At the PBEsol level, TiSiC₂ (P-4m2, #115) (-0.8% biaxial strain in the (110) plane) shows a unit-cell edge length a of 3.182 angstrom, a unit cell dimension c of 4.570 angstrom, a ρ_calc of 3.588 g/cm3, an average nearest-neighbour interatomic distance of 1.933 angstrom, a minimum first-shell distance around C of 1.906 angstrom and a longest C bond length in the first coordination shell of 2.014 angstrom.
At the PBEsol level, ScInN₂ (R3m, #160) (+2.25% uniaxial strain along [11-20]) shows a unit-cell edge length a of 3.473 angstrom, a unit cell dimension c of 16.77 angstrom, a ρ_calc of 5.255 g/cm3, an average nearest-neighbour interatomic distance of 2.101 angstrom, a minimum first-shell distance around Sc of 2.074 angstrom and a longest Sc bond length in the first coordination shell of 2.113 angstrom.
According to PBEsol, NiAs-type scandium monotelluride (-2.4% uniaxial strain along [0001]) has a unit-cell edge length a of 4.090 angstrom, a unit cell dimension c of 6.773 angstrom, a ρ_calc of 5.841 g/cm3, an average nearest-neighbour interatomic distance of 2.906 angstrom, a minimum first-shell distance around Te of 2.906 angstrom and a longest Te bond length in the first coordination shell of 2.906 angstrom. As measured, unstrained ScTe (NiAs type, P63/mmc) has a = 4.12, c = 6.748 Å. As measured, unstrained ScTe (hexagonal, P63/mmc) has a density of 5.65 g/cm³ (298 K).
At the PBEsol level, wurtzite boron phosphide (P6₃mc, #186) (-1% biaxial strain in the (0001) plane) shows a unit-cell edge length a of 3.148 angstrom, a unit cell dimension c of 5.282 angstrom, a ρ_calc of 3.062 g/cm3, an average nearest-neighbour interatomic distance of 1.937 angstrom, a minimum first-shell distance around B of 1.937 angstrom and a longest B bond length in the first coordination shell of 1.970 angstrom. Experiment gives unstrained BP (cubic, F-43m) a density of 2.97 g/cm³.
At the r2SCAN level, TaSiC2 (P-4m2) shows a unit-cell edge length a of 3.231 angstrom, a unit cell dimension c of 9.358 angstrom, a ρ_calc of 7.923 g/cm3 and an average nearest-neighbour interatomic distance of 1.966 angstrom.
According to PBEsol, CuAu-ordered Ga₂PAs (P-4m2, #115) (-3% biaxial strain in the (001) plane) has a unit-cell edge length a of 3.804 angstrom, a unit cell dimension c of 5.692 angstrom, a ρ_calc of 4.945 g/cm3, an average nearest-neighbour interatomic distance of 2.360 angstrom, a minimum first-shell distance around As of 2.407 angstrom and a longest As bond length in the first coordination shell of 2.407 angstrom.
According to PBEsol, InGaO₃ II (+0.8% uniaxial strain along [0001]) has a unit-cell edge length a of 3.321 angstrom, a unit cell dimension c of 12.16 angstrom, a ρ_calc of 6.651 g/cm3, an average nearest-neighbour interatomic distance of 1.995 angstrom, a minimum first-shell distance around Ga of 1.917 angstrom and a longest Ga bond length in the first coordination shell of 1.974 angstrom. Experiment gives unstrained InGaO3 (P63/mmc) a = 3.31, c = 12.039 Å (diffraction).
At the PBEsol level, rock-salt calcium oxide (Fm-3m, #225) shows a unit-cell edge length a of 4.768 angstrom, a ρ_calc of 3.436 g/cm3 and an average nearest-neighbour interatomic distance of 2.384 angstrom. When CaO (Fm-3m) is measured, a = 4.81 Å (face-centred cubic) and the density is 3.34 g/cm³ (cubic, 298 K).
At the PBEsol level, AuCuSn₂ (P-3m1, #164) shows a unit-cell edge length a of 4.231 angstrom, a unit cell dimension c of 5.233 angstrom, a ρ_calc of 10.19 g/cm3 and an average nearest-neighbour interatomic distance of 2.667 angstrom. Experimentally, AuCuSn2 (P-3m1) has a = 4.26, c = 5.269 Å (single crystal, X-ray diffraction).
According to PBEsol, wurtzite aluminum nitride (at 3 GPa) has a unit-cell edge length a of 3.101 angstrom, a unit cell dimension c of 4.961 angstrom, a ρ_calc of 3.295 g/cm3, an average nearest-neighbour interatomic distance of 1.883 angstrom, a minimum first-shell distance around Al of 1.883 angstrom and a longest Al bond length in the first coordination shell of 1.896 angstrom. In the lab, AlN (P63mc) at ambient pressure shows a density of 3.255 g/cm³. In the lab, AlN (wurtzite, P63mc) at ambient pressure shows a = 3.112, c = 4.982 Å.
According to PBEsol, rock-salt SrSe (Fm-3m) has a unit-cell edge length a of 6.195 angstrom, a ρ_calc of 4.653 g/cm3 and an average nearest-neighbour interatomic distance of 3.098 angstrom. Experiment gives SrSe (Fm-3m) a = 6.23 Å (cF8) and a density of 4.544 g/cm³.
At the PBEsol level, rhombohedral KNbO3 (R3m) (+0.5% uniaxial strain along [0001]) shows a unit-cell edge length a of 5.650 angstrom, a unit cell dimension c of 6.980 angstrom, a ρ_calc of 4.646 g/cm3, an average nearest-neighbour interatomic distance of 2.073 angstrom, a minimum first-shell distance around Nb of 1.901 angstrom and a longest Nb bond length in the first coordination shell of 2.116 angstrom. Experimentally, unstrained KNbO3 (distorted perovskite, Amm2) has a density of 4.62 g/cm³.